Calculated properties

Within DD-RSH-CAM, orthorhombic Hf1 S1 Se1 (Pnma) is found to have a calculated minimum direct band gap of 1.659 eV.
Sb2O2S (C2/c) was studied in TASK, where its calculated minimum direct band gap equals 1.925 eV.
CsK3Au2As2 (Pm) was studied in HSE, where its calculated minimum direct band gap equals 1.470 eV.
double perovskite tricalcium tungstate was studied in r²SCAN, where its calculated minimum direct band gap equals 3.862 eV.
monoclinic B2 Br1 I5 (Pm) (at p = 4 GPa) was studied in B1WC, where its calculated minimum direct band gap equals 3.195 eV.
Within DD-r2SCANH, NaClF2 (P63/mmc) is found to have a calculated minimum direct band gap of 7.408 eV.
Within HSE12, monoclinic Be1 Cd1 Se2 (Cm) is found to have a calculated minimum direct band gap of 2.772 eV.
When unstrained CsK2Sb (Fm-3m) is measured, the band gap is 1.0 eV. CsK2Sb (Fm-3m) (-2% biaxial strain in the (001) plane) was studied in HSE, where its calculated minimum direct band gap equals 1.651 eV.
rhombohedral Na1 Sc1 Te2 (R3m) (at the lattice parameters of ScAgTe$_{2}$) was studied in HSE, where its calculated minimum direct band gap equals 2.368 eV.
Experimentally, HfO2 (phase not stated) has a smallest direct gap of 5.9 eV. Within r²SCAN, tetragonal hafnium(IV) oxide is found to have a calculated minimum direct band gap of 5.336 eV.
Within HSE, tetragonal Be1 O2 Zn1 (I$\bar{4}$2d) is found to have a calculated minimum direct band gap of 4.569 eV.
M-type lutetium orthotantalate (-1% [001] uniaxial strain) was studied in r2SCAN+rVV10, where its calculated minimum direct band gap equals 4.708 eV.
orthorhombic Al2 Ga2 P1 Sb3 (Pmm2) (at the lattice parameters of Ga$_{2}$Al$_{2}$PAs$_{3}$) was studied in HISS, where its calculated minimum direct band gap equals 1.048 eV.
As measured, CdP2 (P43212) has a band gap of 2.02 eV (single crystal, 293 K). tetragonal cadmium diphosphide (I4$_{1}$22) was studied in revPBE0, where its calculated minimum direct band gap equals 2.897 eV.
tetragonal Se2 Te3 Zn5 (I$\bar{4}$m2) was studied in r²SCAN, where its calculated minimum direct band gap equals 1.519 eV.
NaAuS2 (P4/mbm) was studied in BEEF-vdW, where its calculated minimum direct band gap equals 1.028 eV.
Within PBEsol+D3(BJ), cubic Hg1 Mg3 Se4 (P$\bar{4}$3m) ((111)-plane biaxial strain: +2.4%) is found to have a calculated minimum direct band gap of 1.312 eV.
tetragonal B1 In1 N2 (P$\bar{4}$m2) was studied in DD-RSH-CAM, where its calculated minimum direct band gap equals 1.984 eV.
rhombohedral Ga1 In1 S2 (R3m) was studied in TPSSh, where its calculated minimum direct band gap equals 1.726 eV.
Within GGA-PBEsol, rhombohedral H6 Pd1 Sr1 (R$\bar{3}$m) (at the lattice parameters of SrNiH$_{6}$) is found to have a calculated minimum direct band gap of 1.959 eV.
Measurements on unstrained SnO (P4/nmm) find a smallest direct gap of 2.5 eV. Within DD-r2SCANH, orthorhombic tin(II) oxide (Pmn2$_{1}$) ((001)-plane biaxial strain: -1%) is found to have a calculated minimum direct band gap of 3.076 eV.
Within DD-RSH-CAM, tetragonal F4 Ga1 Tl1 (P4/mmm) (at the lattice parameters of CsGaF$_{4}$) is found to have a calculated minimum direct band gap of 7.748 eV.
Within HSE, Cu2In2S3Te (C2) (+2.4% shear strain between [100] and [010]) is found to have a calculated minimum direct band gap of 1.144 eV, an E(ε) − E(0) of 1.515 meV per atom and a shearing stress (τ) of 0.859 GPa.
orthorhombic In2 N3 Sc1 (Imm2) was studied in SCAN0, where its calculated minimum direct band gap equals 3.002 eV.